When Hf2ZrMoO8 (Amm2, orthorhombic) is calculated with PBE0@PBE (remark: doubtful), the computed widest DOS gap near the Fermi level EF is 3.616 eV. When Al substituting for Mg (next to 6 Se) in Mg3SSe2 (P-3m1) (16.7% Al) is calculated with r2SCAN meta-GGA (remark: doubtful), the computed widest DOS gap near the Fermi level EF is 1.047 eV. When gallium at the silicon position (Ga_Si) (site 2 of 2) in ordered Ge0.25Si0.75O2 (C2/m, monoclinic) (1 in 9) is calculated with PBE+D3(BJ), the computed widest DOS gap near the Fermi level EF is 3.919 eV and the computed gap between the highest occupied and lowest unoccupied levels is 0.000 eV. We ran HSE06 hybrid DFT on ordered In0.5Ga0.5N (P3m1, trigonal) and found that its computed widest DOS gap near the Fermi level EF is 1.183 eV and its computed gap between the highest occupied and lowest unoccupied levels is 1.183 eV. Measurements on In0.5Ga0.5N (alloy, wurtzite, P63mc) find a band gap of 1.75 eV (film, 295 K, optical absorption).